Calculated properties

CH2N4 (P1), at 6 GPa
functional: HSE06+D3(BJ)
theoretical energy gap: 6.3 eV

trigonal ordered Cd0.5Mg0.5Se0.25Te0.75 (P3m1, no. 156), +1.5% shear, axes [1-100] and [11-20]
functional: r²SCAN
lowest q = 0 optical phonon frequency ν_opt (minus sign if imaginary): 24.76 1/cm
average high-frequency dielectric constant: 5.861
directionally averaged long-wavelength refractive index: 2.421

Al4AsSb3 (Pmm2)
functional: optB88-vdW
mean atomic volume: 28 Å^3/atom

NbPtZn (P-6m2)
functional: GAM
mean atomic volume: 16 Å^3/atom

monoclinic ordered In0.25Ga0.25Al0.5N (Cm, no. 8)
functional: r²SCAN
low-frequency dielectric constant: 10

trigonal Ti2Zr3NbN6 (P-3m1, no. 164)
functional: GGA-PBEsol
remark: without LO-TO splitting
highest-frequency Γ mode without LO–TO splitting: 559 1/cm

cubic Cd2LaCa (Fm-3m, no. 225), lattice parameters set to CaLaRh2 values
functional: GGA-PBEsol
density of states within about 0.2 eV of the Fermi energy: 0.565 states/eV per atom
Fermi velocity averaged over the Fermi surface: 5.528 10⁵ m/s
polarization-averaged intraband plasma energy: 4.857 eV
direction-averaged ρλ: 12.38 10⁻¹⁶ Ω m²

tetragonal ordered ZrTiGe0.5Si0.5 (P4mm, no. 99)
functional: rVV10
mean atomic volume: 18 Å^3/atom

cubic AgNi7 (Fm-3m, no. 225)
functional: LDA
remark: doubtful
density of states within about 0.2 eV of the Fermi energy: 1.638 states/eV per atom

rhombohedral perovskite AlBiO3
functional: r²SCAN
a-axis lattice constant: 5.372 angstrom
c-axis lattice parameter: 13.35 angstrom
density: 8.476 g cm⁻³
average nearest-neighbor distance: 1.956 angstrom
shortest Al–neighbor distance in the first coordination shell: 1.873 angstrom
first-shell Al bond distance (max.): 1.980 angstrom
expt.: a = 5.375, c = 13.391 Å (powder), density 8.201 g/cm³ (perovskite, from unit-cell volume)

TiPtS2Se2 (P3m1), -2% uniaxial strain along [1-100]
functional: r²SCAN+D3(BJ)
a-axis lattice constant: 3.508 angstrom
c-axis lattice parameter: 11.38 angstrom
density: 6.290 g cm⁻³
average nearest-neighbor distance: 2.434 angstrom
shortest Se–neighbor distance in the first coordination shell: 2.464 angstrom
first-shell Se bond distance (max.): 2.580 angstrom

CuCdGaS3 (Cm), -1.5% biaxial strain in the (001) plane
functional: WC
theoretical direct gap Eg,dir: 0.191 eV

orthorhombic Ni4Fe (Immm, no. 71)
functional: HSE
mean atomic volume: 11 Å^3/atom

Au4Mg3In5 (P-43m)
functional: rev-vdW-DF2
density of states within about 0.4 eV of the Fermi energy: 0.372 states/eV per atom

NaGaIn2I6 (R-3)
functional: r²SCAN
remark: doubtful
average high-frequency dielectric constant: 5.394
directionally averaged long-wavelength refractive index: 2.322

tetragonal ordered In0.25Al0.75Sb (I-42m, no. 121), +2% biaxial (100) strain at constant perpendicular cell length
functional: DD-r²SCANH
theoretical energy gap: 1.5 eV

cubic Cu3SbS4 (P-43m, no. 215), lattice parameters set to Cu3AsS4 values
functional: GGA-PBEsol
theoretical energy gap: 0.0 eV
expt.: unstrained Cu3SbS4 (famatinite, I-42m): band gap 0.74 eV (298 K)

monoclinic SnAl2ZnN4 (Pm, no. 6)
functional: GGA-PBEsol
directional harmonic mean hole mass ⟨1/mh*⟩⁻¹: 0.494 m_e
G_VRH: 86.15 GPa
E_Hill: 221.4 GPa
Poisson's ratio from the Hill-averaged bulk and shear moduli: 0.285
longitudinal sound velocity vl (polycrystalline): 7.472 km s⁻¹

trigonal ordered Ga2.5Al0.5N2As (P3m1, no. 156)
functional: LDA
density of states within about 0.4 eV of the Fermi energy: 0.118 states/eV per atom

monoclinic Zr2Te3SeCl4 (Cm, no. 8)
functional: GGA-PBEsol
remark: doubtful: it relaxed to a cell whose proportions differ from the given one's by over 8%
theoretical direct gap Eg,dir: 0.506 eV

triclinic AuZrF6 (P-1, no. 2)
functional: r²SCAN+rVV10+SOC
heat of formation: -2.8 eV/atom

NbPtIn (F-43m)
functional: PET-OMat-S (machine-learned potential)
mean atomic volume: 21 Å^3/atom

hexagonal Ga2Rh3Ca (P6/mmm, no. 191), lattice parameters set to LaRh3Ga2 values
functional: LDA (VWN)
remark: doubtful
density of states within about 0.2 eV of the Fermi energy: 0.536 states/eV per atom

cubic IrWTa2 (Fm-3m, no. 225)
functional: HSE
longitudinal sound velocity vl (polycrystalline): 4.954 km s⁻¹
transverse wave speed cT in a polycrystalline solid: 2.667 km s⁻¹
Debye temperature derived from elastic moduli: 349.5 K